Computed values

[r2SCAN] Hf₃AlN₂ (space group P6₃/mmc, no. 194): net magnetization = 0.00 μB per atom
[r2SCAN+rVV10] CaTlBr₃ (space group Cmcm, no. 63): net magnetization = 0.00 μB per atom
[r2SCAN0] VPt₇Ca₈F₄₈ (space group R3̄, no. 148): formation energy from the elements = -2.81 eV atom⁻¹
[r2SCAN+rVV10] SnSc₂Se₄ (space group Fd3̄m, no. 227): cell volume per atom = 27.3 Å^3/atom
[HSE06] alpha-BeO: calculated band gap = 9.58 eV [expt.: band gap 10.6 eV (wurtzite)]
[PET-MAD, on structures that it relaxed and DFT didn't] SnPb₄Te₅(101̄7) (space group R3̄m, no. 166) (remark: on (10−17), S next to Pb and Sn, H to Te): co-adsorption energy of neighbouring H₂S fragments from a machine-learning interatomic potential at its own optimised geometries = -0.10 eV
[r2SCAN] brookite TiO2 (space group Pbca) (remark: no self-trapped carrier was found): EST (electron) = 0.00 eV
[r2SCAN] IrLa₅Se₄ (space group I4/m, no. 87): formation energy from the elements = -1.98 eV atom⁻¹
[r2SCAN] CeKGeSe₄ (space group P2₁, no. 4): formation energy from the elements = -1.35 eV atom⁻¹
[r2SCAN+rVV10] AgTe₂(111) (space group C2/m, no. 12): specific surface energy = 0.34 J/m2
[r2SCAN] HgAg₂SiSe₄ (space group I4̄, no. 82): formation energy from the elements = -0.32 eV atom⁻¹
[r2SCAN+U] V₄MgO₁₀ (space group P1̄, no. 2), neutral point defect v_V, in the vanadium-rich limit: formation energy E_f = 6.93 eV
[r2SCAN] MgTiN2 (space group R-3m): net magnetization = 0.00 μB per atom
[r2SCAN] PdTe₅ (space group P2/m, no. 10): G-modulus = 18 GPa, Young modulus = 46 GPa
[r2SCAN] Tl₃Mg₃Sc₂ (space group P4/mmm, no. 123): formation energy from the elements = -0.16 eV atom⁻¹
[HSE06] marcasite-type OsP₂: calculated band gap = 1.42 eV [expt.: optical gap 1.2 eV (at 300 K, by optical reflectance, on a polycrystal)]
[r2SCAN] ZrGe4O10 (space group P-1), (-112) surface: VBM depth below vacuum = 7.41 eV
[the study of a defect (r2SCAN, against HSE06's band edges)] ZnCd₅O₆ (space group C2/m, no. 12), point defect Liᵢ: E_form (mid-gap Fermi level, growth conditions favoring the defect) = 0.12 eV, formation energy of the interstitial with the Fermi level at midgap, referenced to the pure element = -1.65 eV
[r2SCAN] Hf₄ThC₅ (space group R3̄m, no. 166): net magnetization = 0.00 μB per atom
[r2SCAN] Cu₂Mg₅Ba (space group Immm, no. 71): crystal density = 3.36 g/cc, ΔE vs. competing phases = 50 meV per atom, total DOS at the Fermi energy = 0.68 per eV per atom
[r2SCAN] Ti₃Si₂(221) (space group P4/mbm, no. 127): specific surface energy = 2.26 J/m2
[r2SCAN+rVV10] Zn2OS (space group I-42d), (101) surface: specific surface energy = 1.03 J/m2
[r2SCAN+D4] VSCl(100) (space group C2/m, no. 12): specific surface energy = 0.11 J/m2
[r2SCAN] GaVFe₂ (space group Fm3̄m, no. 225): G-modulus = 97 GPa, Young modulus = 242 GPa
[r2SCAN+rVV10] GaLaTe₂ (space group Cmcm, no. 63), neutral point defect V_Ga: total magnetic moment difference (cell with one vacancy minus perfect cell) = 0.00 μB
[B3LYP] Au₄Bi₂O₅ (space group Pnna, no. 52): calculated band gap = 2.36 eV
[r2SCAN+U+rVV10] MnCrO3(SeO3) (space group P21): crystal density = 4.12 g/cc, ΔE vs. competing phases = 133 meV per atom
[r2SCAN+rVV10] Cs₂Te (space group Fm3̄m, no. 225): net magnetization = 0.00 μB per atom
[r2SCAN] SnCoEr (space group Pnma, no. 62) (remark: 4f moments left out): maximum local moment m_max = 1.57 μB, saturation magnetic polarisation Js = 0.00 T, spin polarization ratio at the Fermi energy (absolute value) = 0.00 %, ferromagnetic stabilization energy relative to the lowest competing magnetic order = -63 meV per magnetic atom
[r2SCANh] Ti₇ZrPb₂₄O₄₀ (space group P1, no. 1): calculated electronic band gap Eg with SOC included = 3.45 eV, crystal density = 7.65 g/cc, ΔE vs. competing phases = 48 meV per atom
[DD-RSH-CAM with spin-orbit coupling] SnSbSe2Cl (space group Pnma): calculated Eg^dir − Eg (DD-RSH-CAM) = 0.00 eV
[a fit to the RPA's screening (on r2SCAN's bands)] Zn4TeSe3 (space group Pmm2): screening parameter = 1.21 Å⁻¹